First-principles data

Compound	Space group	System	Functional	Computed VBM–CBM gap [eV]	experimental value
HfTiNbSn	No. 99	(001) biaxial strain, ε = +0.8%	PBEsol+SOC	0.0	-
orthorhombic SrSnO₃	No. 62	[001], [010] shear strain component = +1.8%	evGW0@r2SCAN	4.2	unstrained SrSnO3 (Pnma): band gap 4.1 eV
MoB	I41/amd	-	r2SCAN+D3(BJ)	0.0	band gap 0 eV (α, metallic, no gap)
BaZrSe₃	No. 140	-	RS-DDH	1.1	-